DFT results

vdW-DF-cx predicts that Ir₂CuMg (space group Cmm2, #35) has a density of states within about 0.4 eV of the Fermi level of 0.748 states/eV per atom.

GGA-PBEsol predicts that ZnHfN₂ (space group P3m1, #156) has a volume of 11.9 Å³/atom.

optB86b-vdW predicts that Na₂TlPO₄ (space group I-42m, #121) has a theoretical band gap of 3.51 eV.

GGA-PBEsol predicts that ZrPdCuSn (space group F-43m) has a density of states within about 0.2 eV of the Fermi level of 0.357 states/eV per atom, a mean Fermi velocity of 6.370 10⁵ m/s, a shear modulus (Hill average) of 33.26 GPa, a Young's modulus (Hill average) of 92.82 GPa, an elastic constant C11 of 163.4 GPa and an elastic constant C12 of 139.9 GPa.

MACE-MPA-0 (machine-learned potential) gives Ba2Ga2AlSi (space group P-4m2) a highest zone-centre vibration of the computed cell of 227.2 cm⁻¹ and an energy of mixing from BaGaAl and BaGaSi in the P4/nmm structure of 13.87 meV/atom.

GGA-PBEsol gives PtPdPb (space group C2/m, #12) a density of states within about 0.2 eV of the Fermi level of 0.386 states/eV per atom, a shear modulus (Hill average) of 31.94 GPa, a Young's modulus (Hill average) of 89.08 GPa, a Poisson's ratio (Hill average) of 0.394, a longitudinal speed of sound in a polycrystal of 3.409 km/s and a transverse speed of sound in a polycrystal of 1.424 km/s.

MVS predicts that Sr2Y2NaAgSe6 (space group Amm2) has an electron effective mass of 0.61 m_e.

TASK gives InGa₂Al₂P₅ (space group R3m, #160) a theoretical smallest direct gap of 2.244 eV.

LAK predicts that Zn4Pd2GaAl (space group P-6m2) (remark: doubtful: it includes the strain energy of another functional's geometry) has a formation energy of -0.30 eV/atom.

EAM (force field) gives L12 Ni₃Fe (space group Pm-3m, #221) a volume of 11.1 Å³/atom. Experimentally, it has a volume of 11.14 Å³/atom (diffraction).

PBEsol+SOC predicts that CeCuOS (space group P4/nmm, #129) has a magnetic moment of 0.23 μB/atom.

SevenNet-l3i5 (machine-learned potential) gives Ba₂RuZnN (space group P4/mmm, #123) (remark: doubtful: it relaxed to a cell whose proportions differ from the given one's by over 8%) a shear modulus (Hill average) of 21.05 GPa, a Young's modulus (Hill average) of 55.81 GPa, an elastic constant C11 of 66.76 GPa, an elastic constant C12 of 14.69 GPa, an elastic constant C13 of 34.09 GPa and an elastic constant C33 of 294.8 GPa.